Within r2SCAN+rVV10, BaNa4Sb2 (R-3m, #166) is found to have an average volume per atom of 31.1 Å³/atom.

CaZn (Pm-3m) was studied in GGA-PBE, where its average volume per atom equals 25.0 Å³/atom.

ZnI2 (I-42d, #122) was studied in r2SCAN+rVV10, where its average volume per atom equals 36.1 Å³/atom.

Ta3KS6 (P-62m, #189) was studied in vdW-DF-cx, where its average volume per atom equals 23.3 Å³/atom.

BiIBr2 (C2/m, #12) was studied in r2SCAN+D3, where its average volume per atom equals 38.4 Å³/atom.

Within GGA-PBEsol, LaAlSi (I41md) is found to have an average volume per atom of 22.2 Å³/atom.

As measured, KSi2P3 (C2/c) has a volume of 22.44 Å³/atom (296 K, diffraction). KSi2P3 (P-4m2, #115) was studied in r²SCAN, where its average volume per atom equals 21.3 Å³/atom.

OsFe2Ta3Sb3 (I-4m2, #119) was studied in r²SCAN, where its average volume per atom equals 18.1 Å³/atom.

When AgAsSe2 (R-3m) is measured, the volume is 22.54 Å³/atom (diffraction). AgAsSe2 (R-3m, #166) was studied in GGA-PBE, where its average volume per atom equals 21.8 Å³/atom.

Within r²SCAN, Sc2Mg3Ge3O12 (Ia-3d, #230) is found to have an average volume per atom of 11.2 Å³/atom.

Within r²SCAN, PdRhThH (P-6m2, #187) is found to have an average volume per atom of 16.2 Å³/atom.

Within r2SCAN+D4, LuSeF (Cmcm) is found to have an average volume per atom of 20.3 Å³/atom.

Within r2SCAN+D4, Al2CuSe3Br2 (P-3m1, #164) is found to have an average volume per atom of 25.8 Å³/atom.

Within r2SCAN+U, ZnMnO3 (R-3) is found to have an average volume per atom of 9.8 Å³/atom.

Within r²SCAN, OsIr4PtBe4 (P4/mmm) is found to have an average volume per atom of 11.5 Å³/atom.

Ca3SrSb2O (Imm2, #44) was studied in r²SCAN, where its average volume per atom equals 27.2 Å³/atom.

Within r²SCAN, Sn(TeO3)2 (P21) is found to have an average volume per atom of 15.7 Å³/atom.

Within r²SCAN, YNaGeS4 (P2_1, #4) is found to have an average volume per atom of 24.3 Å³/atom.

Within r2SCAN+rVV10, TaHg2OF5 (P1, #1) is found to have an average volume per atom of 16.6 Å³/atom.

As measured, HgMg2 (Pnma) has a volume of 21.05 Å³/atom (diffraction). HgMg2 (P-62m, #189) was studied in r²SCAN, where its average volume per atom equals 21.1 Å³/atom.

Within r²SCAN, HgAs2 (I4122) is found to have an average volume per atom of 26.0 Å³/atom.

Zn2Li9P2F7 (Pm, #6) was studied in r²SCAN, where its average volume per atom equals 10.5 Å³/atom.

Within r2SCAN+rVV10, IrAgO2 (R-3m, #166) is found to have an average volume per atom of 13.2 Å³/atom.

Within r²SCAN, ScClF2 (P4/mmm) is found to have an average volume per atom of 20.2 Å³/atom.

Ba4Si23 (Pm-3n, #223) was studied in r²SCAN, where its average volume per atom equals 20.6 Å³/atom.